Simulation summary

## Ta2AuAl intermetallic (P4/mmm), (1 1 0) surface, slab thickness = 8.1 Å
r²SCAN+rVV10 results
remark: doubtful: it includes the strain energy of another functional's geometry
surface energy: 2.41 J/m2

## titanium molybdenum carbide (TiMoC) (R3m), (11-20) surface, slab thickness = 4.5 Å
PBEsol+DMFT results
calculated band gap: 0.00 eV

## wurtzite ZnSe (P63mc)
r²SCAN+rVV10 results
energy of formation: -0.82 eV/atom
measured: ZnSe (F-43m): formation enthalpy -164 kJ/mol, or -0.8499 eV/atom (experimental value from handbooks)

## MgSc3In2 (P4/mmm), (110) surface, 5.0 Å film
r²SCAN results
density of states within about 0.2 eV of the Fermi level: 1.066 states/eV per atom

## thortveitite-type scandium pyrogermanate, Ge-site Li, dopant: Li, 12.5%
AK13 results
net spin moment of the cell: 3 μB
largest spin moment on one atom: 0.649 μB

## S4Te3Zn7 (R3m), neutral Zn vacancy (site 3 of 7), 42-site supercell, all Δμ = 0 relative to the elemental phases
optPBE-vdW results
remark: doubtful: it includes the strain energy of another functional's geometry
defect formation energy: 3.31 eV

## CaPd2SiP (I4mm), (100) surface, 6.2 Å film
PET-OMAD-S (machine-learned potential) results
surface energy: 1.15 J/m2

## BaNbO6PbTi (I4/mmm)
PBEsol+DMFT results
largest lasting moment of a d shell in the paramagnet: 0.168 μB
largest instantaneous moment of a d shell: 1.455 μB
mass enhancement of the quasiparticles: 1.226

## AsCa2CdSb (Cmc21), Cd-site Bi, 1 in every 6 substituted
r²SCAN+D3(BJ) results
substitution energy: 2.13 eV

## magnesium molybdenum nitride (MgMoN2) (P63/mmc), N-site Se, 1 in every 16 substituted
AM05 results
remark: doubtful
calculated widest gap near the Fermi level: 0.292 eV

## HfS6Se2Sn3 (P3m1), neutral S vacancy (site 2 of 6), 36-site supercell, all Δμ = 0 relative to the elemental phases
rev-vdW-DF2 results
defect formation energy: 1.45 eV

## KInW2O8 (P-3m1), neutral K interstitial, 36-atom cell
HSE results
calculated widest gap near the Fermi level: 5.767 eV
calculated gap between filled and empty levels: 0.000 eV
net spin moment of the cell: 1 μB
largest spin moment on one atom: 0.109 μB

## lanthanum bismuth sulfide (La3Bi2S) (P-3m1), (11-20) surface, slab thickness = 6.7 Å
r²SCAN results
work function: 3.25 eV

## Th7Te12 (P-6), neutral Te vacancy (site 1 of 4), 38-atom cell, Te-rich
GGA-PBEsol results
defect formation energy: 2.62 eV

## Pt8Ni (I4/mmm), (001) surface, 5.8 Å film
r²SCAN results
mean distance to the nearest neighbour: 2.675 Å
distance between the film's outermost nuclei: 3.844 Å
shortest distance between two atoms: 2.596 Å

## Mg4La2AuAg intermetallic (Amm2), Mg-site Sn (next to 2 Ag, 1 Au, 5 La and 4 Mg), 1 in every 16 substituted
HSE results
remark: doubtful: it includes the strain energy of another functional's geometry
substitution energy: -0.66 eV

## NaUO4 (R-3m), neutral U vacancy, 24-atom cell
LDA+U results
remark: doubtful
density of states within about 0.4 eV of the Fermi level: 0.467 states/eV per atom
spin polarisation near the Fermi level: -27.10 %

## As3Be2PSi2 (C2)
GGA-PBEsol results
energy of formation: -0.25 eV/atom

## SrFe2In3 intermetallic (Cmcm), Fe-site Ru, 1 in every 8 substituted
r²SCAN results
remark: not the ground state
substitution energy: -0.53 eV

## Sr2Ru3O8 (C2/m)
HSE results
density of states within about 0.4 eV of the Fermi level: 0.015 states/eV per atom
largest spin moment on one atom: 1.394 μB

## Mo2S4Te2W (Cm), 2D sheet, 2L
r²SCAN+D3(BJ) results
electron affinity: 3.90 eV

## Sc6Ir5Pt intermetallic (Cmmm)
BEEF-vdW results
density of states within about 0.4 eV of the Fermi level: 0.392 states/eV per atom

## strontium molybdate (P21/c), (0 0 1) surface, slab thickness = 3.5 Å
HISS results
calculated smallest direct gap: 6.777 eV

## Rb4KH5 (R-3m), (11-20) surface, 8.3 Å film
SCAN results
calculated band gap: 2.90 eV